1T-HfTe2 in P-3m1
functional: PBE0
characteristic Debye temperature Θ: 135 K

B4C in Cm, monoclinic
functional: PET-OMATPES (a learned potential that was trained on r2SCAN), at its own relaxed structure and not DFT's
formation energy from the elements: -0.12 eV/atom
lab value: B4C (R-3m): formation enthalpy -71 kJ/mol (298 K)

alpha-NbO2 in I41/a
functional: DFT-LDA
cell volume per atom: 11.3 Å³ per atom
lab value: volume 11.72 Å³/atom (diffraction)

altaite (PbTe)
functional: HSEsol
calculated VBM–CBM gap: 1.03 eV
lab value: band gap 0.19 eV (rock salt, 4 K, earlier experiment)

alpha-SrTa2O6
functional: DFT (PBEsol)
cell volume per atom: 13.1 Å³ per atom
lab value: volume 13.12 Å³/atom (diffraction)

tetragonal FeTe in P4/nmm, tetragonal
functional: r2SCAN+rVV10
spin moment per Fe atom: 3.06 μ_B
lab value: ordered moment 2 μB (for Fe, approximate value, slight excess Fe, neutron diffraction)

Na2Ti3O7 in P21/m, monoclinic
functional: revTPSS
cell volume per atom: 12.2 Å³ per atom
lab value: volume 12.16 Å³/atom (diffraction)

HgIn2Se4 in I-4, tetragonal, on the r2SCAN+rVV10 structure
functional: B3LYP
calculated minimum direct energy gap: 1.69 eV
lab value: band gap 1.45 eV

NaYTe4O10 in P42/nbc, tetragonal
functional: DFT-LDA
cell parameter a: 8.782 Å
unit-cell edge length c: 13.231 Å
lab value: a = 8.934, c = 13.485 Å (298 K, diffraction)

fluorite-type SrCl2
functional: optB86b-vdW
bulk modulus B_0: 38 GPa
lab value: bulk modulus 37.04 GPa (fluorite, single crystal, 300 K, isothermal, resonance)

Ca2Mg5Si8O22(OH)2 in C2/m
functional: r2SCAN meta-GGA
formation energy from the elements: -3.00 eV/atom
lab value: formation enthalpy -12355 kJ/mol (tremolite, 298.15 K)

NbAu2 in P6/mmm, hexagonal
functional: vdW-DF2
cell volume per atom: 19.3 Å³ per atom
lab value: volume 16.69 Å³/atom (diffraction)

Y-124 (Ba2YCu4O8)
functional: vdW-DF3-opt2
elastic tensor component C33: 189 GPa
elastic tensor component C44: 15.8 GPa
elastic tensor component C66: 55.0 GPa

SbTeI in C2/m, monoclinic
functional: HSE06 hybrid DFT
calculated VBM–CBM gap: 1.33 eV
lab value: SbTeI (phase not stated): optical gap 1.25 eV (along c, light polarised E parallel to c)

zircon (ZrSiO4)
functional: PBE+D3
ε_inf: 4.16
lab value: electronic permittivity 3.84 (zircon, above 10^12 Hz)

NaI in Fm-3m, cubic
functional: revTPSS
bulk modulus B_0: 15 GPa
lab value: bulk modulus 15.1 GPa (rocksalt, 293 K)

ScAu2 in I4/mmm
functional: HSE06+D3
cell parameter a: 3.468 Å
unit-cell edge length c: 8.669 Å
lab value: a = 3.508, c = 8.725 Å (MoSi2 type)

rock-salt NaBr in Fm-3m, cubic
functional: vdW-DF-cx
ω_TO(Γ): 140 cm-1
lab value: zone-centre TO phonon 133 cm⁻¹ (rock-salt)

orthorhombic NiSi in Pnma, orthorhombic
functional: revPBE
formation energy from the elements: -0.47 eV/atom
lab value: formation enthalpy -0.464 eV/atom (298 K)

CsCdAuS2 in Cmme, orthorhombic, on the r2SCAN+rVV10 structure
functional: G0W0@r2SCAN
calculated VBM–CBM gap: 3.65 eV
lab value: CsCdAuS2 (orthorhombic): band gap 3.06 eV

beta′-MgAg
functional: HSEsol
cell volume per atom: 17.8 Å³ per atom
lab value: volume 16.85 Å³/atom (diffraction)

green phase BaSm2CuO5
functional: r2SCAN+D3
cell parameter a: 12.328 Å
b lattice parameter: 5.740 Å
unit-cell edge length c: 7.259 Å
lab value: a = 12.405, b = 5.744, c = 7.283 Å (diffraction, on the paper's own axes)

gamma-tungsten oxide (W18O49)
functional: r2SCAN meta-GGA
energy required to separate the solid into free neutral atoms: 6.52 eV/atom

Th2S3 in Pnma
functional: HSEsol
formation energy from the elements: -2.22 eV/atom
lab value: formation enthalpy -1082.7 kJ/mol (298 K)